RbNi$_{3}$S$_{4}$ [P6/mmm, no. 191] / PBE / volume: 23.7 Å³ per atom
CsYCd3Te5 [R3m] / r2SCAN / volume: 37.2 Å³ per atom
SiPNCl$_{6}$ [P-1, no. 2] / r2SCAN+D4 / volume: 24.8 Å³ per atom
VNi$_{3}$B$_{5}$ [Cmcm, no. 63] / r2SCAN / volume: 7.9 Å³ per atom
Li4RaBaTe4 [Cmmm] / HSEsol / volume: 28.1 Å³ per atom
ThPtSi [I41md] / r2SCAN / volume: 21.4 Å³ per atom
Mg$_{4}$Pd$_{3}$Bi [P4/mmm, no. 123] / PBE / volume: 18.4 Å³ per atom
KAl$_{2}$H$_{7}$ [P4/mmm, no. 123] / PBEsol / volume: 11.0 Å³ per atom
CeLuPaO$_{6}$ [Cmcm, no. 63] / r2SCAN+U / volume: 12.8 Å³ per atom
PBrCl$_{2}$ [P-1, no. 2] / r2SCAN+D4 / volume: 29.8 Å³ per atom
YNi$_{3}$Fe$_{4}$O$_{12}$ [Im-3, no. 204] / r2SCAN / volume: 9.7 Å³ per atom
Ag$_{2}$CoO$_{2}$ [P-3m1, no. 164] / r2SCAN / volume: 12.2 Å³ per atom
CsZr$_{2}$AsTe$_{2}$ [P6$_{3}$/mmc, no. 194], spin polarization neglected / r2SCAN / volume: 29.2 Å³ per atom
Th$_{3}$N$_{4}$ (thorium(IV) nitride) [R-3m, no. 166] / r2SCAN+rVV10 / volume: 16.8 Å³ per atom; vs measured: volume 16.96 Å³/atom (diffraction)
Ti$_{3}$NiSi$_{8}$ [Amm2, no. 38] / r2SCAN / volume: 14.3 Å³ per atom
LuRh$_{2}$In [Fm-3m, no. 225] / r2SCAN / volume: 17.3 Å³ per atom
Li2NiCuH6 [Fm-3m] / r2SCAN / volume: 7.1 Å³ per atom
Ti$_{2}$VO$_{6}$ [I4$_{1}$/amd, no. 141] / r2SCAN+U / volume: 11.3 Å³ per atom
LaMnNi$_{3}$Cu [P6$_{3}$/mmc, no. 194] / r2SCAN / volume: 15.0 Å³ per atom
Cs$_{2}$Co$_{3}$F$_{12}$ [C2/m, no. 12] / r2SCAN+U / volume: 16.8 Å³ per atom
CsMg$_{2}$Mn$_{2}$As$_{3}$ [P4mm, no. 99] / r2SCAN+rVV10 / volume: 24.9 Å³ per atom
Ca5Ru9Si4 [R-3m], no spin / r2SCAN / volume: 16.9 Å³ per atom
CuF$_{2}$ (cupric fluoride) [Pmmn, no. 59] / r2SCAN+rVV10 / volume: 11.4 Å³ per atom; vs measured: CuF2 (P21/c): volume 11.45 Å³/atom (diffraction)
Si4As2S11 [Cm] / r2SCAN / volume: 39.3 Å³ per atom
Cd$_{13}$Sb$_{10}$ [P-1, no. 2] / r2SCAN+rVV10 / volume: 28.0 Å³ per atom
V$_{2}$ReIr [Fm-3m, no. 225], spin polarization neglected / r2SCAN / volume: 13.7 Å³ per atom
CsBeF$_{3}$ [Cmc2$_{1}$, no. 36] / r2SCAN0 / volume: 18.1 Å³ per atom; vs measured: CsBeF3 (Pnma): volume 18.54 Å³/atom (diffraction)
RbTl$_{2}$Br$_{3}$ [P-3m1, no. 164] / r2SCAN+rVV10 / volume: 31.7 Å³ per atom
Cu$_{3}$Mn$_{2}$O$_{6}$ [P-1, no. 2] / r2SCAN+rVV10 / volume: 9.8 Å³ per atom
HfTaO3(BO3) [P21] / PBE / volume: 11.9 Å³ per atom
Th$_{2}$C$_{2}$Br [C2/m, no. 12] / r2SCAN+rVV10 / volume: 20.6 Å³ per atom
KMgVO$_{4}$ (potassium magnesium vanadate) [I-4, no. 82] / r2SCAN / volume: 17.3 Å³ per atom